{"formula": "C10H4Br4N2", "sg": "Cc", "case": "at 6 GPa", "xc": "HISS", "calculated lowest direct band-gap energy E_dir [eV]": 4.205, "hole effective mass (harmonic mean over directions) [mₑ]": 1.911}
{"formula": "Sc3GeN2", "sg": "P63/mmc", "case": "at 3 GPa", "xc": "AM05", "DOS near EF (about ±0.4 eV) [states/eV per atom]": 0.201}
{"formula": "CsKS", "sg": "Pnma", "xc": "r2SCAN", "K0 [GPa]": 20}
{"formula": "MgIr2Ga2", "sg": "P4/mbm", "xc": "MACE-MPA-0 (machine-learned potential)", "formation energy [eV per atom]": -0.46}
{"formula": "Mg5Zr4", "sg": "I4/mmm", "case": "+1% biaxial strain in the (110) plane", "xc": "r2SCAN", "atomic volume [Å³ per atom]": 23.0}
{"formula": "ScNi2Cd", "sg": "Fm-3m", "xc": "LDA", "lowest optical phonon frequency at Γ (imaginary shown as negative) [cm⁻¹]": 164.3}
{"formula": "MgHfZn", "sg": "P4/nmm", "xc": "r2SCAN+rVV10", "calculated Eg [eV]": 0.00}
{"formula": "TlGaSSe", "sg": "P3m1", "case": "+0.75% uniaxial strain along [1-100]", "xc": "LMBJ", "calculated lowest direct band-gap energy E_dir [eV]": 0.990}
{"formula": "Cs2BaF4", "sg": "I4/mmm", "xc": "vdW-DF", "remark": "doubtful", "hole effective mass (harmonic mean over directions) [mₑ]": 6.155}
{"formula": "Ca4Ga3Ge", "sg": "Pmm2", "xc": "LAK", "DOS near EF (about ±0.2 eV) [states/eV per atom]": 0.546}
{"formula": "sodalite-type Sr4Al6O12S", "xc": "r2SCAN", "a [Å]": 9.280, "crystallographic density Dx [g cm⁻³]": 3.061, "mean nearest-neighbour distance [Å]": 1.927, "measured": "a = 9.257 Å (powder X-ray diffraction)"}
{"formula": "C17H10FN3O2", "sg": "P-1", "case": "at 1.5 GPa", "xc": "HSE06+D3(BJ)", "calculated Eg [eV]": 3.11}
{"formula": "Ni5GeSi", "sg": "P4/mmm", "case": "+2% biaxial strain in the (110) plane", "xc": "PET-OMat-S (machine-learned potential)", "atomic volume [Å³ per atom]": 12.1}
{"formula": "Ag2Bi2ZrO4Se2", "sg": "I4/mmm", "case": "-0.75% biaxial strain in the (001) plane", "xc": "r2SCAN", "remark": "doubtful", "imaginary part of the refractive index at 589 nm": 0.887}
{"formula": "barium metaniobate", "sg": "Pmma", "case": "-0.8% biaxial strain in the (010) plane", "xc": "r2SCAN", "total energy per atom referenced to zero strain [meV atom⁻¹]": 2.135, "average in-plane normal stress (+ tensile, − compressive) [GPa]": -2.647}
{"formula": "Nb5Ir7", "sg": "Pmm2", "case": "+1.2% biaxial strain in the (001) plane", "xc": "PBEsol", "DOS near EF (about ±0.4 eV) [states/eV per atom]": 0.828, "total energy per atom referenced to zero strain [meV atom⁻¹]": 6.912, "average in-plane normal stress (+ tensile, − compressive) [GPa]": 6.004}